Nb3N in R-3c | HSE06 hybrid DFT | mean atomic volume: 15 Å³/atom
Ba2LaRuO6 in P-1, +1% biaxial strain in the (100) plane | r2SCAN meta-GGA (remark: not the ground state) | mean atomic volume: 16 Å³/atom; vs experiment: unstrained Ba2LaRuO6 (P-1): volume 15.59 Å³/atom (diffraction)
trigonal Pb5SnSe6 in P-3m1, trigonal | GFN1-xTB (tight binding) | mean atomic volume: 25 Å³/atom
cubic RbCs2Bi in Fm-3m, cubic | DFT-LDA | mean atomic volume: 45 Å³/atom
orthorhombic SrCaSc2Sb2O2 in Pmm2, orthorhombic | PBEsol0+SOC | mean atomic volume: 24 Å³/atom
orthorhombic Sc2AgGa3 in Pmm2, orthorhombic, at 4 GPa | PET-OMat-S (machine-learned potential) | mean atomic volume: 18 Å³/atom
tetragonal ZrGeSb in P4/nmm, tetragonal | SevenNet-l3i5 (machine-learned potential) | mean atomic volume: 21 Å³/atom
pyrite-type GeN2 in Pa-3, cubic | SevenNet-l3i5 (machine-learned potential) | mean atomic volume: 9 Å³/atom
tetragonal CdAl2Te4 in P4/nbm, tetragonal | DFT (PBEsol) | mean atomic volume: 29 Å³/atom
orthorhombic RbNbTe3 in Cmc21, orthorhombic | PET-OMat-S (machine-learned potential) | mean atomic volume: 35 Å³/atom
monoclinic InAl2GaBAs5 in Cm, monoclinic | r2SCAN meta-GGA | mean atomic volume: 22 Å³/atom
orthorhombic GaAl3AsSb3 in Amm2, orthorhombic | N12 | mean atomic volume: 27 Å³/atom
SrMoF6 in P312, -0.8% biaxial strain in the (11-20) plane | PET-OMat-S (machine-learned potential) | mean atomic volume: 18 Å³/atom
tetragonal Li2BaAsP in I4mm, tetragonal | DFT (PBEsol) | mean atomic volume: 20 Å³/atom
delafossite CuGaO2 | DFT (PBEsol) | mean atomic volume: 11 Å³/atom; vs experiment: volume 11.32 Å³/atom (diffraction)
monoclinic ordered Sc0.5Ga0.5N in Cm, monoclinic | DFT (PBEsol) | mean atomic volume: 12 Å³/atom